{"formula": "CoNiSi2", "sg": "P21/m", "case": "1 + 1 superlattice", "xc": "GFN1-xTB (tight binding)", "volume [Å³/atom]": 13.0}
{"formula": "Fe3Ir4Cu", "sg": "P4/mmm", "xc": "PBEsol", "remark": "not the ground state", "volume [Å³/atom]": 12.5}
{"formula": "Ba2ScBiN6", "sg": "P4/mmm", "case": "1 + 1 superlattice", "xc": "r2SCAN", "volume [Å³/atom]": 16.1}
{"formula": "Sr2H2O2ClBr", "sg": "P3m1", "xc": "LDA", "volume [Å³/atom]": 17.8}
{"formula": "Ba2CuAs", "sg": "Fm-3m", "xc": "HSE06", "volume [Å³/atom]": 31.3}
{"formula": "TiCoGe", "sg": "Pnma", "xc": "r2SCAN", "volume [Å³/atom]": 13.6}
{"formula": "Mo6MgCd", "sg": "P-4m2", "case": "2 + 2 superlattice", "xc": "r2SCAN", "volume [Å³/atom]": 16.0}
{"formula": "zinc-blende SiGe", "sg": "F-43m", "xc": "GFN1-xTB (tight binding)", "volume [Å³/atom]": 23.1}
{"formula": "AlSb", "sg": "P42/mnm", "xc": "PET-OMAD-S (machine-learned potential)", "volume [Å³/atom]": 30.6, "experiment": "AlSb (F-43m): volume = 28.86 Å³/atom (diffraction)"}
{"formula": "W2IrRh", "sg": "Pmma", "case": "superlattice period 1 + 1", "xc": "AM05", "volume [Å³/atom]": 14.4}
{"formula": "CsKRbAu3As2", "sg": "R3m", "case": "superlattice period 1 + 1", "xc": "PET-OMAD-S+D3(BJ) (machine-learned potential)", "volume [Å³/atom]": 26.5}
{"formula": "Mn3Co", "sg": "Pmmn", "xc": "PBEsol", "volume [Å³/atom]": 10.1}
{"formula": "wurtzite ZnO", "sg": "P63mc", "xc": "HSE06", "volume [Å³/atom]": 11.9, "experiment": "volume = 11.90 Å³/atom (298 K, diffraction)"}
{"formula": "TiAlRu", "sg": "Pmma", "case": "superlattice period 2 + 2", "xc": "HSE06", "volume [Å³/atom]": 15.0}
{"formula": "MnRuAs2P2", "sg": "P2", "case": "2 + 2 superlattice", "xc": "PBEsol", "volume [Å³/atom]": 14.8}
{"formula": "Ca2MgGa7", "sg": "P-4m2", "xc": "PBEsol", "volume [Å³/atom]": 20.3}
{"formula": "MoPtPd", "sg": "Imm2", "xc": "EAM (force field)", "volume [Å³/atom]": 15.5}
{"formula": "ZrVCN", "sg": "Pmma", "xc": "SevenNet-0 (machine-learned potential)", "volume [Å³/atom]": 10.8}
{"formula": "Zn2C", "sg": "Fm-3m", "xc": "PET-OMat-S (machine-learned potential)", "volume [Å³/atom]": 11.9}
{"formula": "Mg3ZnSe2Te2", "sg": "Pmm2", "xc": "r2SCAN+D4", "volume [Å³/atom]": 28.5}
{"formula": "CuPdAu2Ni2Sn4", "sg": "P3m1", "case": "superlattice period 2 + 2", "xc": "PBEsol", "volume [Å³/atom]": 17.7}
{"formula": "Nb2S", "sg": "P4/nmm", "xc": "r2SCAN+D3(BJ)", "volume [Å³/atom]": 16.9}
{"formula": "Zn4Ga2MgAl", "sg": "C2/m", "case": "superlattice period 1 + 1", "xc": "PBEsol", "volume [Å³/atom]": 15.9}
{"formula": "Mg3ZnSeSTe2", "sg": "Pm", "case": "superlattice period 2 + 2", "xc": "PET-MAD-S 1.6 (machine-learned potential)", "volume [Å³/atom]": 27.7}